First-principles data

When LuBC$_2$ (Pbam) is calculated with r²SCAN, the ΔH$_f$ is -0.2 eV atom⁻¹.

We ran r²SCAN on KCuP (P6$_3$/mmc) and found that its shear modulus is 22 GPa and its Young's modulus of elasticity is 58 GPa.

We ran r²SCAN+U on Cs3NiO2(O2) (P-1) (remark: the magnetic order is undecided) and found that its maximum on-site magnetic moment is 0.73 μ_B, its magnetic polarization J is 0.07 T, its abs((N_↑ − N_↓)/(N_↑ + N_↓)) at E$_F$ is 100 % and its energetic preference for ferromagnetism over the lowest-lying alternative ordering is 2 meV per magnetic atom.

We ran r²SCAN on YMgFe3Co (R3m) and found that its ΔH$_f$ is 0.0 eV atom⁻¹.

When MnPtAl (P6$_3$/mmc) is calculated with r²SCAN (remark: the magnetic order is undecided), the maximum on-site magnetic moment is 3.96 μ_B, the magnetic polarization J is 1.04 T, the abs((N_↑ − N_↓)/(N_↑ + N_↓)) at E$_F$ is 3 % and the energetic preference for ferromagnetism over the lowest-lying alternative ordering is 2 meV per magnetic atom.

When Cs$_2$LiBiF$_6$ (Fm$\bar{3}$m) is calculated with r²SCAN, the total magnetic moment per atom is 0.0 μB/atom.

When Cd$_2$GeSe$_4$ (I$\bar{4}$) is calculated with GW (G₀W₀@r²SCAN), the computed E$_g$ is 2.2 eV.

When YVO$_3$ (Pnma) is calculated with PBE, the shear modulus is 72 GPa and the Young's modulus of elasticity is 192 GPa.

We ran r²SCAN+rVV10 on YPtAs (P6$_3$/mmc) and found that its density ρ is 9.96 g cm⁻³, its energy above the convex hull of competing phases is -21 meV atom⁻¹, its cohesive energy is 5.89 eV atom⁻¹ and its total density of states (TDOS) at E$_F$ is 0.22 per eV per atom.

When Ti$_2$Sb (I4/mmm) is calculated with PBE, the density ρ is 6.33 g cm⁻³, the energy above the convex hull of competing phases is -15 meV atom⁻¹, the cohesive energy is 4.89 eV atom⁻¹ and the total density of states (TDOS) at E$_F$ is 1.00 per eV per atom.

When LaPd (Pnma) is calculated with r²SCAN, the cell volume per atom is 26 Å³/atom.

When BaLaZnRuO$_6$ (P1) is calculated with r²SCAN, the density ρ is 6.99 g cm⁻³, the energy above the convex hull of competing phases is 20 meV atom⁻¹ and the cohesive energy is 5.43 eV atom⁻¹.

We ran LAK on SrCaSi (Pnma) and found that its cell volume per atom is 34 Å³/atom. Experimentally, it has a volume of 30.63 Å³/atom (diffraction).

When RbCo$_2$F$_6$ (Imma) is calculated with r²SCAN+U, the maximum on-site magnetic moment is 3.12 μ_B, the magnetic polarization J is 0.09 T and the energetic preference for ferromagnetism over the lowest-lying alternative ordering is -51 meV per magnetic atom.

We ran r²SCAN on Sr2PbF6 (P-3m1) and found that its density ρ is 5.53 g cm⁻³, its energy above the convex hull of competing phases is 1 meV atom⁻¹ and its cohesive energy is 4.98 eV atom⁻¹.

We ran HSEsol on MgZnBe$_4$N$_4$ (R3m) and found that its cell volume per atom is 8 Å³/atom.

We ran r²SCAN+rVV10 on Hg2InGa3Te8 (P-4) and found that its total magnetic moment per atom is 0.0 μB/atom.

When Ag$_2$LaAlS$_4$ (I$\bar{4}$2m) is calculated with r²SCAN+rVV10, the ΔH$_f$ is -1.2 eV atom⁻¹.

When Ti$_3$Pd$_3$SiP$_2$ (P$\bar{6}$2m) is calculated with r²SCAN, the cell volume per atom is 14 Å³/atom.

We ran r²SCAN on Co$_3$Ga (P6$_3$/mmc) and found that its maximum on-site magnetic moment is 1.77 μ_B, its magnetic polarization J is 1.27 T, its abs((N_↑ − N_↓)/(N_↑ + N_↓)) at E$_F$ is 73 % and its energetic preference for ferromagnetism over the lowest-lying alternative ordering is 23 meV per magnetic atom.

When LiV$_2$SiO$_6$ (C2) is calculated with r²SCAN+U, the maximum on-site magnetic moment is 1.44 μ_B, the magnetic polarization J is 0.00 T and the energetic preference for ferromagnetism over the lowest-lying alternative ordering is -29.2 meV per magnetic atom.

When CaBeF4 (I41/a) is calculated with r²SCAN, the ε$_∞$ (r2SCAN) is 2.14.

We ran r²SCAN on PaAl$_2$ (Fd$\bar{3}$m) and found that its density ρ is 8.06 g cm⁻³, its energy above the convex hull of competing phases is 7 meV atom⁻¹, its cohesive energy is 4.85 eV atom⁻¹ and its total density of states (TDOS) at E$_F$ is 1.11 per eV per atom.

We ran r²SCAN on FeRhF$_6$ (Fm$\bar{3}$m) and found that its total magnetic moment per atom is 0.0 μB/atom.